First-principles data

Task: estimate the HSE06 hybrid DFT result for ordered Li$_3$As$_{0.5}$Sb$_{0.5}$ (P$\bar{6}$m2, hexagonal).
Answer: calculated maximum bandgap in the neighbourhood of the Fermi energy 0.891 eV and calculated ε(lowest unoccupied) − ε(highest occupied) 0.891 eV

Q: What does rVV10 give for Ga$_{\mathrm{Ge}}$ (site 4 of 6) in ordered GeS$_{0.125}$Se$_{0.875}$ (Pm, monoclinic) (dopant: Ga, 6.25%)?
A: The calculated maximum bandgap in the neighbourhood of the Fermi energy is 0.615 eV and the calculated ε(lowest unoccupied) − ε(highest occupied) is 0.000 eV.

Task: estimate the DD-r²SCANH result for neutral Al$_{\mathrm{P}}$ (site 3 of 7) in AlGa$_2$In$_4$P$_7$ (Cm, monoclinic) (42 atoms per supercell).
Answer: calculated maximum bandgap in the neighbourhood of the Fermi energy 1.095 eV and largest local magnetic moment (spin contribution) 0.160 Bohr magnetons

Task: estimate the HSE06 hybrid DFT result for Se$_{\mathrm{S}}$ (5-fold site) in Na$_3$POS$_3$ (Cmc2$_1$, orthorhombic) (dopant: Se, 16.7%).
Answer: calculated maximum bandgap in the neighbourhood of the Fermi energy 3.727 eV and calculated ε(lowest unoccupied) − ε(highest occupied) 3.727 eV

Q: What does HSE06 hybrid DFT give for S replacing O (S_{O}) (next to 2 Sn and 2 Zn) in Zn4HfSnO8 (P2/m) (1 in 16)?
A: The calculated maximum bandgap in the neighbourhood of the Fermi energy is 2.896 eV and the calculated ε(lowest unoccupied) − ε(highest occupied) is 2.896 eV.

Q: What does DD-r²SCANH give for neutral V$_{\mathrm{F}}$ in AlSeO$_4$F (P$\bar{1}$, triclinic) (28 atoms per supercell) (remark: doubtful: a hybrid seldom loses a moment, so this one has probably kept a false state from its start)?
A: The calculated maximum bandgap in the neighbourhood of the Fermi energy is 3.788 eV, the calculated ε(lowest unoccupied) − ε(highest occupied) is 0.000 eV, the net spin magnetisation per cell is 0.000 Bohr magnetons and the largest local magnetic moment (spin contribution) is 0.000 Bohr magnetons.

Q: What does B1WC give for a neutral O vacancy (2-fold site) in PbTi2O5 (Pmmn) (32-atom cell)?
A: The calculated maximum bandgap in the neighbourhood of the Fermi energy is 1.997 eV and the calculated ε(lowest unoccupied) − ε(highest occupied) is 1.567 eV.

Task: estimate the HSE06 hybrid DFT result for neutral V$_{\mathrm{Ga}}$ in TaGaO$_4$ (Pnc2, orthorhombic) (24 atoms per supercell).
Answer: calculated maximum bandgap in the neighbourhood of the Fermi energy 2.735 eV, calculated ε(lowest unoccupied) − ε(highest occupied) 1.546 eV, net spin magnetisation per cell 1.001 Bohr magnetons and largest local magnetic moment (spin contribution) 0.693 Bohr magnetons
In the lab, undoped TaGaO4 (P2/c) shows a band gap of 4.61 eV (powder, diffuse reflectance).

Q: What does HSE06 hybrid DFT give for neutral Ga$_{\mathrm{Al}}$ (next to 3 As and 1 P) in Al$_3$Ga$_5$P$_3$As$_5$ (P3m1, trigonal) (48 atoms per supercell)?
A: The calculated maximum bandgap in the neighbourhood of the Fermi energy is 1.709 eV and the calculated ε(lowest unoccupied) − ε(highest occupied) is 1.709 eV.

Task: estimate the DD-RSH-CAM+SOC result for As$_{\mathrm{Cu}}$ in HgCu$_2$SiS$_4$ (Pmn2$_1$, orthorhombic) (1/8 substitution).
Answer: calculated maximum bandgap in the neighbourhood of the Fermi energy 1.703 eV and calculated ε(lowest unoccupied) − ε(highest occupied) 1.703 eV

Task: estimate the MS1 result for neutral V$_{\mathrm{Al}}$ in Al$_2$Sc$_3$YN$_6$ (P2/m, monoclinic) (24 atoms per supercell).
Answer: calculated maximum bandgap in the neighbourhood of the Fermi energy 0.394 eV and calculated ε(lowest unoccupied) − ε(highest occupied) 0.000 eV

Q: What does HSE06 hybrid DFT give for Zn$_3$HgCdTe$_5$ (Cm, monoclinic)?
A: The calculated maximum bandgap in the neighbourhood of the Fermi energy is 1.161 eV and the calculated ε(lowest unoccupied) − ε(highest occupied) is 1.161 eV.

Task: estimate the DFT-LDA result for ZrTl$_2$Cl$_4$Br$_2$ (C2/m, monoclinic).
Answer: calculated maximum bandgap in the neighbourhood of the Fermi energy 2.923 eV and calculated ε(lowest unoccupied) − ε(highest occupied) 2.923 eV

Q: What does DD-r²SCANH give for Sb substituting for P (site 6 of 6) in In7P6As (Cm) (5.56% Sb) (remark: doubtful: differences from other cells or methods may come from unequal k-meshes, smearings or other settings)?
A: The calculated maximum bandgap in the neighbourhood of the Fermi energy is 1.319 eV and the calculated ε(lowest unoccupied) − ε(highest occupied) is 1.319 eV.

Task: estimate the DD-PBE0 result for CuK$_6$Si$_2$O$_8$ (P$\bar{1}$, triclinic).
Answer: calculated maximum bandgap in the neighbourhood of the Fermi energy 6.068 eV, calculated ε(lowest unoccupied) − ε(highest occupied) 6.068 eV and largest local magnetic moment (spin contribution) 0.746 Bohr magnetons

Q: What does M06-SX give for Bi$_{\mathrm{Sn}}$ in ilmenite-type SnCdO$_3$ (1/8 substitution)?
A: The calculated maximum bandgap in the neighbourhood of the Fermi energy is 1.363 eV, the calculated ε(lowest unoccupied) − ε(highest occupied) is 0.451 eV, the net spin magnetisation per cell is 1 Bohr magnetons and the largest local magnetic moment (spin contribution) is 0.184 Bohr magnetons.
Experimentally, undoped SnCdO3 (ilmenite, R-3) has a band gap of 3.07 eV.

Q: What does DD-RSH-CAM give for TiAlScO$_5$ (Cmc2$_1$, orthorhombic)?
A: The calculated maximum bandgap in the neighbourhood of the Fermi energy is 6.781 eV and the calculated ε(lowest unoccupied) − ε(highest occupied) is 6.781 eV.

Q: What does rev-vdW-DF2 give for Bi$_{\mathrm{Se}}$ in Te$_2$Se (R3m, rhombohedral) (1/16 substitution)?
A: The calculated maximum bandgap in the neighbourhood of the Fermi energy is 0.261 eV and the calculated ε(lowest unoccupied) − ε(highest occupied) is 0.000 eV.

Q: What does DD-RSH-CAM give for α-WO$_3$ (P4/nmm, tetragonal)?
A: The calculated maximum bandgap in the neighbourhood of the Fermi energy is 2.052 eV and the calculated ε(lowest unoccupied) − ε(highest occupied) is 2.052 eV.
In the lab, WO3 (monoclinic, P21/c) shows a band gap of 2.8 eV.

Q: What does HSE06 hybrid DFT give for Bi$_{\mathrm{Pb}}$ (site 1 of 5) in Sn$_2$Pb$_5$S$_5$Se$_2$ (Cm, monoclinic) (1/15 substitution)?
A: The calculated maximum bandgap in the neighbourhood of the Fermi energy is 0.435 eV and the calculated ε(lowest unoccupied) − ε(highest occupied) is 0.000 eV.

Q: What does HSE06 hybrid DFT give for Te$_{\mathrm{S}}$ (site 5 of 10) in InZn$_3$AgS$_5$ (P1, triclinic) (1/20 substitution)?
A: The calculated maximum bandgap in the neighbourhood of the Fermi energy is 2.302 eV and the calculated ε(lowest unoccupied) − ε(highest occupied) is 2.302 eV.

Task: estimate the M05 result for neutral Al$_{\mathrm{In}}$ (site 1 of 2) in Al$_3$Ga$_2$In$_2$N$_7$ (Cm, monoclinic) (28 atoms per supercell).
Answer: calculated maximum bandgap in the neighbourhood of the Fermi energy 3.834 eV and calculated ε(lowest unoccupied) − ε(highest occupied) 3.834 eV

Task: estimate the HSE06 hybrid DFT result for a neutral Te-on-Cu antisite in SrScCuTe3 (P21/m) (24-atom cell).
Answer: calculated maximum bandgap in the neighbourhood of the Fermi energy 0.334 eV and calculated ε(lowest unoccupied) − ε(highest occupied) 0.000 eV

Task: estimate the HSE06 hybrid DFT result for S$_{\mathrm{I}}$ in a sheet of CdI$_2$ (1/24 substitution).
Answer: calculated maximum bandgap in the neighbourhood of the Fermi energy 2.195 eV, calculated ε(lowest unoccupied) − ε(highest occupied) 1.246 eV, net spin magnetisation per cell 1 Bohr magnetons and largest local magnetic moment (spin contribution) 0.484 Bohr magnetons